Computed values

Calculations on a CoAuO2(10-10) slab in P63/mmc (spin polarization neglected) with r2SCAN+U yield an E_vac − EF of 4.83 eV.

Calculations on Ta4Pd2C3 in P-3m1 with r²SCAN yield a ΔHf of -0.56 eV per atom.

When LaZnAsO (P4/nmm) is measured, the band gap is 1.5 eV (tetragonal ZrCuSiAs-type, quoted from earlier work). With HSE06, we obtain for ZrCuSiAs-type LaZnAsO a calculated Eg (direct) of 1.31 eV and a calculated electronic band gap Eg with SOC included of 1.19 eV.

With r2SCAN+U, we obtain for V2SiO4 in Fd-3m a V/N of 10.0 A^3/atom.

Calculations on Zn4PS2Br in Pc with r²SCAN yield a magnetic moment of 0.00 μ_B/atom.

Calculations on a CoN(301) slab in P42/mnm with r²SCAN yield a surface formation energy of 1.31 J/m2.

With r²SCAN, we obtain for Ti3Cu2O in P4132 a mass per unit volume of 6.32 g/cc, an E_compound − E_competing phases of 38 meV/atom, an energy of cohesion of 5.14 eV per atom and a N(EF) of 0.67 per eV per atom.

Calculations on CaYCoRuSi2 in P-4m2 with r²SCAN yield a maximum magnetic moment on an individual atom of 0.11 μB, a magnetization of 0.04 T, a modulus of the electron spin polarization P(EF) of 17 % and an energetic preference for ferromagnetism over the lowest-lying alternative ordering of 5 meV per magnetic atom.

With PET-MAD corrected by r2SCAN, by classical dynamics, we obtain for NaCoTiO4 in P21/m (element: Na, temperature: 600, vacancies: 2) an activation energy for Na diffusion with 2% Na vacancies from MD with a DFT-corrected potential of 0.34 eV.

Calculations on an YMgNiBi2(01-12) slab in R3m (spin polarization neglected) with r2SCAN+rVV10 yield a surface formation energy of 0.98 J/m2.

With r²SCAN, we obtain for Zn8PtTe7 in F-43m a V/N of 27.7 A^3/atom.

With r²SCAN, we obtain for LuGeO3 in P41212 an elastic shear modulus of 69 GPa and a Young's modulus E of 180 GPa.

With r²SCAN, we obtain for Ti5GeC2N2 in R-3m a ΔHf of -1.32 eV per atom.

With r²SCAN, we obtain for La2Pd3Hg5 in Ibam a magnetic moment of 0.00 μ_B/atom.

Calculations on TiCoGe in F-43m with r²SCAN yield a calculated Eg of 0.00 eV.

Calculations on L21 Fe2TaAl with r²SCAN yield an elastic shear modulus of 162 GPa and a Young's modulus E of 397 GPa.

Calculations on Hf2Ru4SnGe in P4/mmm with HSE06 yield a calculated Eg (direct) of 0.43 eV and a calculated electronic band gap Eg with SOC included of 0.38 eV.

Calculations on Pt7GaO15F in R3 with B3LYP yield a mass per unit volume of 11.56 g/cc and an E_compound − E_competing phases of 173 meV/atom.

Experiment gives Lu3Fe5O12 (Ia-3d) a saturation magnetisation of 0.176 T (garnet, 298 K). Calculations on lutetium iron garnet (Lu3Fe5O12) with r2SCAN+U yield a maximum magnetic moment on an individual atom of 3.97 μB, a magnetization of 0.25 T and an energetic preference for ferromagnetism over the lowest-lying alternative ordering of -188 meV per magnetic atom.

Calculations on Ag3ScIn2Te6 in I-42d with r2SCAN+rVV10 yield a V/N of 33.5 A^3/atom.

With GGA-PBEsol, we obtain for Hf3Ge in I-4 an average vacancy-set energy of 2.72 eV.

Calculations on GeSi9 in I-4 with the study of doping limits (r2SCAN, against HSE06's band edges) yield a p-type doping limit relative to the valence band maximum of -1.41 eV and an n-type Fermi-level limit below EC of -1.32 eV.

With r²SCAN, we obtain for LaGe3 in R-3m an elastic shear modulus of 34 GPa and a Young's modulus E of 88 GPa.

With r2SCAN+U, we obtain for CsTl(SO4)2 in P-3 (no spin) a ΔHf of -1.62 eV per atom.